Simulation summary

K2PtSe2 (space group Immm, #71) by GGA-PBEsol (remark: doubtful: it includes the strain energy of another functional's geometry) → formation energy per atom -0.89 eV per atom
Mn2Al2SiGe (space group P4mm, #99), superlattice with 1/1 periodicity by rSCAN (remark: doubtful: it includes the strain energy of another functional's geometry) → formation energy per atom -0.25 eV per atom
HgPbO3 (space group R-3c) by r²SCAN (remark: doubtful: it includes the strain energy of another functional's geometry) → formation energy per atom -0.74 eV per atom
GeNbCSn (space group P3m1) by WC (remark: doubtful: it includes the strain energy of another functional's geometry) → formation energy per atom 0.62 eV per atom
In2Al2PNSb2 (space group P3m1, #156), superlattice with 1/1 periodicity by GGA-PBE → formation energy per atom -0.06 eV per atom
GaAlO3 (space group Cm, #8) by SevenNet-l3i5 (machine-learned potential) → formation energy per atom -2.42 eV per atom
HfTiZr2N4 (space group P-6m2, #187), superlattice with 3/3 periodicity by r²SCAN (remark: doubtful: it includes the strain energy of another functional's geometry) → formation energy per atom -1.89 eV per atom
BaLaSi4 (space group P6/mmm, #191) by r²SCAN (remark: doubtful: it includes the strain energy of another functional's geometry) → formation energy per atom -0.50 eV per atom
SrPd2AsP (space group I4mm, #107) by r²SCAN (remark: doubtful: it includes the strain energy of another functional's geometry) → formation energy per atom -0.86 eV per atom
WCrN2 (space group P63/mmc, #194) by MACE-MPA-0 (machine-learned potential) → formation energy per atom -0.38 eV per atom
RbNbO3 (space group P4mm) by GGA-PBEsol (remark: doubtful: it includes the strain energy of another functional's geometry) → formation energy per atom -2.63 eV per atom
Pb2GeSi (space group P-4m2) by SCAN (remark: doubtful: it includes the strain energy of another functional's geometry) → formation energy per atom 0.34 eV per atom
InSbSe2Te, freestanding sheet by PBE+D3(BJ) → formation energy per atom -0.27 eV per atom
CoPt (space group P4/nmm), 2 + 2 superlattice by GGA-PBE → formation energy per atom -0.05 eV per atom; vs measured: CoPt (P4/mmm): formation enthalpy -25 kJ/mol (thermochemical compilation)
LaYBr6 (space group P-6, #174) by GGA-PBE (remark: doubtful: it includes the strain energy of another functional's geometry) → formation energy per atom -2.01 eV per atom
PdPtNi2Ge4 (space group Pm), 1 + 1 superlattice by GGA-PBEsol (remark: doubtful: it includes the strain energy of another functional's geometry) → formation energy per atom -0.42 eV per atom
Pb2SiGeC4 (space group P3m1), 2 + 2 superlattice by PET-OMat-S (machine-learned potential) → formation energy per atom 0.95 eV per atom
TiZrN2 (space group C2/m, #12) by GGA-PBE → formation energy per atom -1.67 eV per atom
Co2NiCu (space group P2/m, #10) by SevenNet-l3i5 (machine-learned potential) → formation energy per atom 0.05 eV per atom
ZrTi2VSi4 (space group Pmmm, #47) by PET-OMAD-S (machine-learned potential) → formation energy per atom -0.52 eV per atom
Hf4CN (space group Cmmm, #65), superlattice with 1/1 periodicity by MACE-MPA-0 (machine-learned potential) → formation energy per atom -0.99 eV per atom
MoGeSi (space group I4mm, #107) by MACE-MPA-0 (machine-learned potential) → formation energy per atom -0.30 eV per atom
M'-yttrium tantalate (space group P2/c, #13) by GGA-PBEsol → formation energy per atom -3.37 eV per atom; vs measured: formation enthalpy -2067 kJ/mol (M' monoclinic, powder, 298 K, oxide melt solution calorimetry with literature oxide enthalpies)
ScVAlAs (space group Pm) by optB86b-vdW (remark: doubtful: it includes the strain energy of another functional's geometry) → formation energy per atom -0.40 eV per atom